Calculated properties

Calculations on Sc$_{8}$Fe$_{2}$InGa$_{5}$ [I4/mmm, no. 139] with PBEsol yield a density of states N(E) averaged over approximately E$_{F}$ ± 0.4 eV of 0.519 states/eV per atom.
In the lab, YTe (Fm-3m) shows a bulk modulus of 67 GPa (powder, high-pressure energy-dispersive XRD). With r2SCAN, we obtain for rock-salt YTe an incompressibility of 67 GPa.